SeCl4 [C2/c] by DFT (PBEsol) => lattice parameter along the a axis 17.270 Å, b 9.930 Å, cell parameter along the c axis 15.532 Å, interaxial angle β 115.40 °
CrB-type ScSi [Cmcm] by r2SCAN+D4 => lattice parameter along the a axis 3.977 Å, b 9.860 Å, cell parameter along the c axis 3.653 Å [experimental value: a = 3.988, b = 9.882, c = 3.659 Å (powder, experimental cell quoted from ICSD 42946, on the paper's own axes)]
kagome Sn2Fe3 by LAK => lattice parameter along the a axis 5.455 Å, cell parameter along the c axis 20.884 Å [experimental value: a = 5.344, c = 19.845 Å (rhombohedral)]
double perovskite TiMgLa2O6 by r2SCAN meta-GGA => lattice parameter along the a axis 5.569 Å, b 5.599 Å, cell parameter along the c axis 9.642 Å, interaxial angle β 125.20 ° [experimental value: a = 5.564 Å (powder XRD, on the paper's own axes)]
AlB2-type HfB2 [P6/mmm] by r2SCAN+D3 => lattice parameter along the a axis 3.126 Å, cell parameter along the c axis 3.464 Å [experimental value: a = 3.141, c = 3.47 Å (ZrB2 type, hexagonal, X-ray diffraction)]
hcp Tc by rVV10 => lattice parameter along the a axis 2.775 Å, cell parameter along the c axis 4.447 Å [experimental value: a = 2.738, c = 4.394 Å (hP2, 298 K)]
hexagonal La2O2S by DFT (PBEsol) => lattice parameter along the a axis 4.016 Å, cell parameter along the c axis 6.870 Å [experimental value: a = 4.04, c = 6.89 Å (Ce2O2S type)]
hexagonal GaN by DFT (PBE) => lattice parameter along the a axis 3.222 Å, cell parameter along the c axis 5.246 Å [experimental value: a = 3.189, c = 5.186 Å (wurtzite, single crystal, 5e+19 carriers per cm³, 298 K, high-pressure grown platelets)]
Heusler SnNiCu2 by PBE0 => lattice parameter along the a axis 6.030 Å [experimental value: a = 5.92 Å (Cu2AlMn type (L21))]
Na3As-type Na3Sb by optB88-vdW => lattice parameter along the a axis 5.323 Å, cell parameter along the c axis 9.458 Å [experimental value: a = 5.366 Å (Na3As type)]
Heusler GaHfPd2 by revPBE+D3 => lattice parameter along the a axis 6.328 Å
NaCl-type KI by vdW-DF3-opt2 => lattice parameter along the a axis 6.985 Å [experimental value: a = 7.066 Å (fcc, 298 K)]
CaCl2-type CaBr2 [Pnnm] by r2SCAN meta-GGA => lattice parameter along the a axis 6.576 Å, b 6.942 Å, cell parameter along the c axis 4.330 Å [experimental value: a = 6.584, b = 6.871, c = 4.342 Å (diffraction, on the paper's own axes)]
RbSb [P2_12_12_1] by HSE06 hybrid DFT => lattice parameter along the a axis 7.257 Å, b 7.496 Å, cell parameter along the c axis 12.903 Å [experimental value: a = 7.197, b = 7.315, c = 12.815 Å (diffraction, on the paper's own axes)]
CdCeCsSe3 [Cmcm] by DFT (PBE) => lattice parameter along the a axis 4.448 Å, b 16.306 Å, cell parameter along the c axis 11.540 Å [experimental value: a = 4.388, b = 15.758, c = 11.424 Å (153 K, diffraction, on the paper's own axes)]
fluorite-type CoSi2 [Fm-3m] by PBE+D3 => lattice parameter along the a axis 5.304 Å [experimental value: a = 5.364 Å (cubic)]
GaCl3 [C2/m] by r2SCAN meta-GGA => lattice parameter along the a axis 12.359 Å, b 6.951 Å, cell parameter along the c axis 7.190 Å, interaxial angle β 126.49 °
LiNO3 [R-3c] by DFT (PBEsol) => lattice parameter along the a axis 4.691 Å, cell parameter along the c axis 14.954 Å [experimental value: a = 4.692, c = 15.215 Å (single crystal, single-crystal X-ray diffraction)]
spinel-type K2HgC4N4 by r2SCAN+D4 => lattice parameter along the a axis 12.775 Å [experimental value: a = 12.79 Å (H1_1 (spinel type), diffraction)]
Zr2Ba3S7 [P4_2/mnm] by revTPSS => lattice parameter along the a axis 7.116 Å, cell parameter along the c axis 25.392 Å [experimental value: a = 7.079, c = 25.437 Å (n=2 Ruddlesden-Popper, with octahedral rotation, single crystal, single-crystal X-ray diffraction)]
Al2FeO4 [Fd-3m] by revPBE => lattice parameter along the a axis 8.262 Å [experimental value: a = 8.136 Å (spinel)]
Heusler Ru2MnSi [Fm-3m] by OFR2 => lattice parameter along the a axis 5.856 Å [experimental value: a = 5.887 Å (L21, 298 K)]
Tl2TeBr6 [P4/mnc] by optB86b-vdW => lattice parameter along the a axis 7.292 Å, cell parameter along the c axis 11.065 Å [experimental value: a = 7.468 Å (X-ray powder diffraction)]
scheelite-type LuLiF4 by vdW-DF-cx => lattice parameter along the a axis 5.152 Å, cell parameter along the c axis 10.542 Å [experimental value: a = 5.13, c = 10.55 Å]